Computed values

Crystal & Space group & Case & Method & Remark & Result & measured \\
\hline
Hg$_{2}$GeSe$_{4}$ & I$\bar{4}$, #82 & (100) in-plane biaxial strain of +1% & r²SCAN & - & c 11.60 Å; crystal density 6.816 g/cc; mean nearest-neighbor separation 2.473 Å; shortest Ge–neighbor distance in the first coordination shell 2.382 Å; maximum first-shell Ge–neighbour separation r$_{max}$ 2.384 Å; lattice strain perpendicular to the (100) planes -1.111 % & unstrained Hg2GeSe4 (low-temperature tetragonal, I-4): a = 5.678, c = 11.25 Å; unstrained Hg2GeSe4 (tetragonal, low-temperature modification, I-4): density 7.2 g/cm³ (calculated from X-ray cell) \\
AuGaSe$_{2}$ & P3m1, #156 & - & PBEsol & - & mean density of states in a window of roughly ±0.2 eV centred on E$_{F}$ 0.297 states/eV per atom; average v$_{F}$ 2.989 10⁵ m/s & - \\
Sn$_{4}$C$_{9}$Si$_{3}$ & P3m1, #156 & - & rVV10 & - & atomic volume 13.3 Å^3/atom & - \\
GeNbCSn & R3m, #160 & - & LDA & - & mean density of states in a window of roughly ±0.2 eV centred on E$_{F}$ 0.451 states/eV per atom; average v$_{F}$ 6.724 10⁵ m/s & - \\
InGaAl2Se6 & Cm, #8 & under biaxial strain of +2.4% in the (001) plane & GLLB-SC & - & conduction-band effective mass 0.31 m_0 & - \\
TiTaNbC$_{3}$ & I4mm, #107 & - & SevenNet-l3i5 (machine-learned potential) & without LO-TO splitting & highest optical phonon frequency at Γ 720 cm^-1 & - \\
Na$_{2}$Ge$_{2}$Se$_{5}$ & Cmcm, #63 & -1.6% strain applied along the [010] axis & HSE06 & - & calculated minimum direct energy gap 2.668 eV & - \\
ordered In$_{0.75}$Ga$_{0.25}$N & Cm, #8 & (001) in-plane biaxial strain of +1.2% & PBE & - & unit-cell edge length a 12.97 Å; b lattice parameter 3.526 Å; c 6.023 Å; crystal density 6.451 g/cc; mean nearest-neighbor separation 2.083 Å; shortest In–neighbor distance in the first coordination shell 2.139 Å & - \\
ordered PtGe$_{0.5}$Si$_{0.5}$ & Pmc2$_{1}$, #26 & -3% strain applied along the [010] axis & PBE & - & atomic volume 16.0 Å^3/atom & - \\
ordered Ge$_{0.5}$Sn$_{2.5}$N$_{4}$ & R$\bar{3}$m, #166 & - & PET-OMat-S (machine-learned potential) & - & atomic volume 13.1 Å^3/atom & - \\
B2 RuGa & Pm$\bar{3}$m, #221 & - & LDA & - & atomic volume 13.1 Å^3/atom & volume 13.64 Å³/atom (diffraction) \\
Hf2Nb2VC5 & R3m & - & PET-MAD-S 1.6 (machine-learned potential) & - & elastic tensor component C$_{44}$ 191.7 GPa & - \\
W3MoC4 & Amm2 & +1.5% uniaxial strain along [100] & MACE-MPA-0 (machine-learned potential) & - & atomic volume 10.3 Å^3/atom & - \\
Ba$_{2}$FeWO$_{6}$ & Fm$\bar{3}$m, #225 & - & PBEsol & - & crystal density 7.745 g/cc; mean nearest-neighbor separation 2.141 Å; unit-cell edge length a 8.059 Å; avg. NN distance at the Fe site (6 neighbors) 2.084 Å & a = 8.135 Å (diffraction) \\
SnSiO4 & P21 & +1% biaxial strain in the (001) plane & PBE & - & calculated minimum direct energy gap 2.978 eV & - \\
Hf$_{2}$TiS$_{3}$Se$_{3}$ & Cm, #8 & - & r2SCAN+D3(BJ) & - & atomic volume 22.7 Å^3/atom & - \\
BaCdPF & P4/nmm, #129 & (001) in-plane biaxial strain of +3% & LDA & - & lowest optical phonon frequency at Γ (imaginary shown as negative) 59.54 cm^-1 & - \\
Sn3Si & P-4m2 & -0.8% uniaxial strain along [110] & PET-OMAD-S (machine-learned potential) & - & atomic volume 30.6 Å^3/atom & - \\
CsFeV$_{2}$O$_{7}$ & P2/c, #13 & - & PBE+U & - & atomic volume 14.2 Å^3/atom & - \\
Zr$_{2}$TaNbS$_{4}$Se$_{4}$ & - & two-dimensional (2D) nanosheet, under an in-plane biaxial strain of +1.5% & r²SCAN & doubtful & mean density of states in a window of roughly ±0.2 eV centred on E$_{F}$ 0.521 states/eV per atom & - \\
AuSb4 & C2/c & - & r²SCAN & - & avg. NN distance at the Sb site (4 neighbors) 2.941 Å & - \\
LiScS$_{2}$ & P3m1, #156 & - & PBE+D3(BJ) & - & unit-cell edge length a 3.927 Å; c 18.27 Å; crystal density 2.369 g/cc; mean nearest-neighbor separation 2.392 Å; shortest Sc–neighbor distance in the first coordination shell 2.307 Å; maximum first-shell Sc–neighbour separation r$_{max}$ 2.779 Å & - \\
NbTi$_{2}$Si$_{2}$Ge & P2/m, #10 & (001) in-plane biaxial strain of +1.5% & r²SCAN & - & unit-cell edge length a 2.995 Å; b lattice parameter 3.767 Å; c 8.440 Å; crystal density 5.564 g/cc; mean nearest-neighbor separation 2.590 Å; shortest Si–neighbor distance in the first coordination shell 2.568 Å & - \\
ZrTi$_{2}$VSi$_{4}$ & Pmmm, #47 & - & PBE & - & mean density of states in a window of roughly ±0.2 eV centred on E$_{F}$ 0.598 states/eV per atom & - \\